{"formula": "cubic perovskite potassium manganese trifluoride", "xc": "LDA", "lattice parameter along the a axis [Å]": 4.078, "lab value": "a = 4.19 Å (perovskite, 298 K, cubic or pseudocubic cell)"}
{"formula": "ReO3-type scandium trifluoride", "xc": "PBE+D3", "c33 [GPa]": 241, "c44 [GPa]": 18.1, "c66 [GPa]": 18.1}
{"formula": "Os₂RbO₆ β-pyrochlore", "xc": "revPBE+D3", "longitudinal acoustic velocity (v_L) [km/s]": 5.87, "shear wave velocity [km/s]": 3.44, "Debye temperature [K]": 463, "lab value": "Debye temperature 230 K (beta-pyrochlore, powder, 1 K, calorimetric, specific heat)"}
{"formula": "scheelite-type strontium molybdate(VI)", "xc": "r²SCAN+rVV10", "remark": "the highest polar mode's", "TO phonon wavenumber at the Brillouin zone centre [1/cm]": 813}
{"formula": "RbTiO(AsO4)", "sg": "Pna21", "xc": "PBE", "lattice parameter along the a axis [Å]": 13.456, "lattice parameter b [Å]": 6.777, "unit-cell parameter c [Å]": 10.899, "lab value": "a = 13.261, b = 6.679, c = 10.769 Å (295 K, diffraction, on the paper's own axes)"}
{"formula": "ZnYCsSe₃", "sg": "Cmcm", "xc": "r²SCAN+D3", "calculated minimum direct energy gap [eV]": 2.64, "lab value": "band gap 2.29 eV (orthorhombic, single crystal, (001) face)"}
{"formula": "MoB-type tungsten monoboride", "xc": "optB86b-vdW", "mean atomic volume [Å³ per atom]": 10.4, "lab value": "volume 10.27 Å³/atom (diffraction)"}
{"formula": "orthorhombic potassium tetrathioantimonate", "xc": "PBE", "remark": "the highest polar mode's", "TO phonon wavenumber at the Brillouin zone centre [1/cm]": 358}
{"formula": "brucite (magnesium dihydroxide)", "xc": "PBE", "frequency of the highest optical mode at Γ with LO–TO splitting [1/cm]": 3747}
{"formula": "wolframite-type manganese(II) tungstate", "xc": "r2SCAN", "cohesive energy per atom [eV/atom]": 6.05}
{"formula": "α-silver gallate", "xc": "AM05", "c33 [GPa]": 427, "c44 [GPa]": 17.2, "c66 [GPa]": 76.5}
{"formula": "cubic SrTiO3", "sg": "Pm-3m", "xc": "vdW-DF2", "orientation-averaged shear modulus G [GPa]": 103, "Young's modulus (isotropic average) [GPa]": 254, "ν_iso": 0.235, "c11 [GPa]": 289, "c12 [GPa]": 95.5, "c13 [GPa]": 95.5, "lab value": "shear modulus 112.8 GPa (pulse-echo ultrasonics at ambient conditions), Young's modulus 267 GPa, Poisson's ratio 0.226 (perovskite, 298 K, Hill average of single-crystal elastic constants, ultrasonic pulse), C11 316 GPa (cubic, single crystal, 298 K, adiabatic), C12 105 GPa (cubic)"}